Calculated properties

| Crystal | Space group | Case | Functional | Volume [Å³ per atom] | observed |
|---|---|---|---|---|---|
| Sn₂Cd₃SSe₄ | Imm2, #44 | - | r2SCANh | 31.6 | - |
| LiLuPtSn | F4̄3m, #216 | - | LDA | 17.2 | - |
| HgZnTe₂ | I4̄2d, #122 | at 4.5 GPa | r²SCAN | 29.2 | - |
| AlInSiS | Cc, #9 | - | LDA | 23.4 | - |
| ZnLi₃ | Pm3̄m, #221 | - | LDA | 15.1 | - |
| Nb₃Pb | Cmcm, #63 | - | HISS | 19.1 | Nb3Pb (Pm-3n): volume = 18.96 Å³/atom (diffraction) |
| Mg₃CdO₄ | Pmmm, #47 | +0.75% uniaxial strain along [100] | vdW-DF3-opt1 | 10.5 | - |
| AuCu2 | C2/m | - | EAM (force field) | 13.7 | - |